compound  symmetry  system  functional  remark  result  experiment
Ag2 Ge1 S1 Te2  Cmc21, No. 36  -  MACE-MPA-0 (machine-learned potential)  -  transverse speed of sound in a polycrystal 1.318 km/s; elastic Debye temperature 144.2 K  -
CaMgZn2Al  I-4m2  -0.75% biaxial strain in the (001) plane  r²SCAN  -  strain normal to the (001) plane 0.623 %  -
Ga2 Ge1 S1  I-42d, No. 122  -  r²SCAN  -  volume 22 Å³ per atom  -
C1 N2 Zr3  P-62m, No. 189  -  PET-OMAD-S (machine-learned potential)  -  lowest optical phonon at the zone centre (negative if imaginary) 69.35 cm⁻¹  -
Cu2 In1  Fd-3m, No. 227  -  LDA  -  density of states within about 0.2 eV of the Fermi level 0.243 states/eV per atom  -
Al1 Ga1 In1 N4 Y1  Pm, No. 6  -  HSE  -  volume 13 Å³ per atom  -
rocksalt titanium mononitride  Fm-3m, No. 225  -  r²SCAN  -  volume 9 Å³ per atom  volume = 9.49 Å³/atom (diffraction)
Mg2 Te7 Zn5  R3m, No. 160  -  CAM-B3LYP  -  calculated band gap 4.7 eV  -
K1 Li1 Se1  P-6m2, No. 187  -  GGA-PBEsol  -  bulk modulus 25 GPa  -
As1 N3 Nb2 Ta2  Pmm2, No. 25  -  GGA-PBEsol  without LO-TO splitting  top optical phonon 544 cm⁻¹  -
NiIr7  Fm-3m  -  r²SCAN  without LO-TO splitting  top optical phonon 215 cm⁻¹  -
Ni5In  Cmmm  -  optB88-vdW  -  density of states within about 0.2 eV of the Fermi level 1.421 states/eV per atom; spin polarisation near the Fermi level -53.49 %; largest spin moment on one atom 0.326 μB  -
Au1 Ga2 La3  P4/mmm, No. 123  -  GGA-PBEsol  -  volume 26 Å³ per atom  -
CuGaS2  R-3m  -  GGA-PBEsol  without LO-TO splitting  top optical phonon 435 cm⁻¹  CuGaS2 (chalcopyrite, I-42d): highest zone-centre phonon = 372 cm⁻¹ (Raman spectroscopy)
Cs2 S3 Te1 Y2  P3m1, No. 156  -1.5% biaxial strain in the (0001) plane  SCAN  -  volume 31 Å³ per atom  -
VSe2  P63mc  -  HSE06+D3(BJ)  -  calculated band gap 0.0 eV  -
Pb4 S1 Se2 Te1  Cmmm, No. 65  -  HSE  -  volume 30 Å³ per atom  -
Al2 Cu2 S1 Se3  C2, No. 5  -  GGA-PBEsol  -  mean electron mass 0.14 electron masses  -
Hf1 La2 O6 Zn1  R-3, No. 148  on the lattice of La2ZnPtO6  PBEsol+U  -  calculated band gap 4.1 eV  -
C1 N2 Ti4  I4/mmm, No. 139  -  optB86b-vdW  -  density of states within about 0.2 eV of the Fermi level 0.620 states/eV per atom  -
MAX-phase niobium gallium carbide  -  +0.75% biaxial strain in the (0001) plane  LDA  -  density of states within about 0.2 eV of the Fermi level 0.446 states/eV per atom  -
Mg2 Nb2 O7  C2/m, No. 12  -  r²SCAN  -  mean electron mass 1.98 electron masses  -
aluminium sulfide  Pbcn, No. 60  on the lattice of Ga2S3  MACE-MPA-0 (machine-learned potential)  doubtful: it relaxed to a cell whose proportions differ from the given one's by over 8%  lowest optical phonon at the zone centre (negative if imaginary) -107.0 cm⁻¹  -
ordered Sr0.75Ca0.25Hg2  Cm, No. 8  -  HSE  -  calculated band gap 0.0 eV  -
Cl2 F1 Rb1  P4/mmm, No. 123  +1% uniaxial strain along [100]  SCAN  -  energy relative to the unstrained cell 0.115 meV/atom; uniaxial stress, positive in tension 0.248 GPa  -
full-Heusler MnRh2Sb  Fm-3m, No. 225  -  r²SCAN  -  energy of formation -0.5 eV per atom  -
Cs1 Rb1 Se1  P4/nmm, No. 129  -  MS-B86bl  -  calculated band gap 2.3 eV  -
C1 Sn2  Fm-3m, No. 225  -  HSE  -  lowest optical phonon at the zone centre (negative if imaginary) -119.5 cm⁻¹  -
Al1 Hf2 N1  R-3m, No. 166  -  BLYP  -  volume 16 Å³ per atom  -
Ti2CuAl  Amm2  -  PET-OMAD-S (machine-learned potential)  -  volume 15 Å³ per atom  -
SrGeAs2O8  C2/m  -  GGA-PBEsol  without LO-TO splitting  top optical phonon 905 cm⁻¹  -
Ni1 O6 Sc2 Si1  R-3, No. 148  -  HSE  -  calculated band gap 5.5 eV  -